DFT-r2SCAN predicts that Zn2Si2SbPAs2 [C2] has a volume of 22.1 Å^3/atom.
DFT-r2SCAN predicts that As2O3 [P-421c] has a volume of 16.4 Å^3/atom. In experiments on As2O3 (P21/c), the volume is 15.30 Å³/atom (diffraction).
PET-MAD-S 1.6 (machine-learned potential) gives Hg<sub>5</sub>ZnS<sub>4</sub>TeSe [Pm] a volume of 26.9 Å^3/atom.
DFT-PBEsol gives Ni<sub>5</sub>Mn<sub>2</sub>Sb [I4/mmm] a volume of 11.8 Å^3/atom.